Au3Ag3Sn2 in P-6m2, Bi-for-Sn substitution (site 1 of 2), 25% Bi doping by DFT-PBEsol → lattice parameter a 6.050 Å, unit-cell parameter c 4.747 Å, mean dopant-site bond length (CN = 12) 3.021 Å, ΔV_atom/V_atom 2.216 %
CaHfCu7Hg3 in Pm by DFT-PBEsol → lattice parameter a 4.949 Å, b-axis length 4.088 Å, unit-cell parameter c 9.700 Å, angle between the a and c axes of the conventional cell 95.33 degrees
ordered Hf0.5Zr0.5O2 in I-4m2 by DFT-PBEsol → lattice parameter a 3.991 Å, unit-cell parameter c 10.59 Å, density ρ 6.570 g/cc, average nearest-neighbor distance 2.060 Å, mean interatomic distance between hafnium and its 6 nearest neighbouring atoms 2.079 Å
HfTiO4 in C2/m by DFT-PBEsol → lattice parameter a 10.77 Å, b-axis length 3.885 Å, unit-cell parameter c 7.753 Å
CdZn2S2Se in Cm, P substituting for S (site 4 of 4), 12.5% P by DFT-PBE → lattice parameter a 15.11 Å, b-axis length 3.964 Å, unit-cell parameter c 9.675 Å, mean dopant-site bond length (CN = 4) 2.411 Å, ΔV_atom/V_atom 0.044 %
ordered Mg0.5Zn0.5Al2S4 in I-4m2, Pb-for-Al substitution, 1 of 8 replaced by DFT-PBEsol → lattice parameter a 7.210 Å, unit-cell parameter c 10.21 Å, mean dopant-site bond length (CN = 6) 2.709 Å, ΔV_atom/V_atom 3.724 %
ordered Hf0.5Zr0.5N in P-1, P-for-N substitution (next to 4 Hf and 2 Zr), 1 of 16 replaced by DFT-PBE → lattice parameter a 3.266 Å, b-axis length 5.652 Å, unit-cell parameter c 5.672 Å, mean dopant-site bond length (CN = 6) 2.452 Å, ΔV_atom/V_atom 3.264 %
ordered Hf0.5Ti0.5Si2 in Amm2 by DFT-PBEsol → lattice parameter a 3.597 Å, b-axis length 3.582 Å, unit-cell parameter c 13.89 Å, density ρ 6.283 g/cc, average nearest-neighbor distance 2.520 Å, shortest interatomic distance d_min 2.400 Å
MgZnO2 in P3m1, P substituting for O (next to 3 Mg and 1 Zn), 1 in 18 by DFT-r2SCAN → lattice parameter a 3.294 Å, unit-cell parameter c 5.234 Å, mean dopant-site bond length (CN = 4) 2.346 Å, ΔV_atom/V_atom 4.151 %
SnTe in R3m by DFT-PBEsol → lattice parameter a 4.449 Å, unit-cell parameter c 10.89 Å, density ρ 6.573 g/cc, average nearest-neighbor distance 3.135 Å, mean interatomic distance between tin and its 6 nearest neighbouring atoms 3.145 Å [measured: SnTe (Fm-3m): density = 6.15 g/cm³ (solid at the melting point)]
WS2 in P63/mmc by PBE+D3(BJ) → lattice parameter a 3.153 Å, unit-cell parameter c 12.13 Å [measured: a = 3.155, c = 12.35 Å (hexagonal)]
AlBAs2 in R3m, Si-for-B substitution, 1 of 7 replaced by DFT-PBE → lattice parameter a 3.779 Å, unit-cell parameter c 18.75 Å, mean dopant-site bond length (CN = 4) 2.480 Å, ΔV_atom/V_atom 3.342 %
ZnO in I4/mmm, N-for-O substitution, biaxial ε_∥ = -0.8% on (001), doping level 1/16 by DFT-PBEsol → lattice parameter a 2.998 Å, unit-cell parameter c 4.300 Å, mean dopant-site bond length (CN = 6) 2.090 Å, ΔV_atom/V_atom 0.060 %
W2ReO9 in P-3m1 by DFT-PBEsol → lattice parameter a 5.367 Å, unit-cell parameter c 6.570 Å
Na6Cl5Br in C2/m by DFT-PBEsol → lattice parameter a 13.27 Å, b-axis length 4.001 Å, unit-cell parameter c 11.32 Å
BaSrF2I2 in R-3m, Rb substituting for Ba, 1 in 4 by DFT-PBEsol → lattice parameter a 4.179 Å, unit-cell parameter c 36.94 Å, mean dopant-site bond length (CN = 6) 3.400 Å, ΔV_atom/V_atom -1.739 %
ScAlAs2 in R-3m by DFT-PBE → lattice parameter a 3.806 Å, unit-cell parameter c 18.84 Å, density ρ 4.675 g/cc, average nearest-neighbor distance 2.672 Å, shortest interatomic distance d_min 2.642 Å
GeSiO4 in P21 by DFT-PBE → lattice parameter a 5.067 Å, b-axis length 5.105 Å, unit-cell parameter c 7.131 Å, density ρ 2.966 g/cc, angle between the a and c axes of the conventional cell 90.26 degrees
In2NAs in R3m by DFT-PBEsol → lattice parameter a 3.856 Å, unit-cell parameter c 19.80 Å, density ρ 6.226 g/cc, average nearest-neighbor distance 2.289 Å, mean interatomic distance between nitrogen and its 4 nearest neighbouring atoms 2.260 Å
2H-SiC in P63mc, P substituting for Si, 1 in 18 by DFT-PBE → lattice parameter a 3.094 Å, unit-cell parameter c 5.048 Å, mean dopant-site bond length (CN = 4) 1.837 Å, ΔV_atom/V_atom -0.389 %
NbWS2Se2 in P-6m2, Sb-for-S substitution, 25% Sb doping by r2SCAN+D3(BJ) → lattice parameter a 3.292 Å, unit-cell parameter c 13.10 Å, mean dopant-site bond length (CN = 3) 3.000 Å, ΔV_atom/V_atom 3.062 %
SiO2 in Cc by DFT (LDA) → lattice parameter a 5.075 Å, b-axis length 8.553 Å, unit-cell parameter c 8.228 Å, density ρ 2.236 g/cc, average nearest-neighbor distance 1.608 Å, angle between the a and c axes of the conventional cell 92.28 degrees [measured: a = 18.49, b = 4.991 Å (single crystal, single-crystal X-ray diffraction, on the paper's own axes), density = 2.27 g/cm³ (tridymite (monoclinic))]
WC-type NbN in P-6m2 by DFT-PBE → lattice parameter a 2.960 Å, unit-cell parameter c 2.881 Å, density ρ 8.119 g/cc, average nearest-neighbor distance 2.235 Å, shortest interatomic distance d_min 2.235 Å [measured: a = 2.94, c = 2.79 Å (diffraction); NbN (hexagonal): density = 8.4 g/cm³]
Pd5Pt3Ge4Si4 in Pm by DFT-PBEsol (remark: doubtful: the k-mesh, or the interpolation on it, may be too coarse) → lattice parameter a 5.642 Å, b-axis length 3.575 Å, unit-cell parameter c 12.17 Å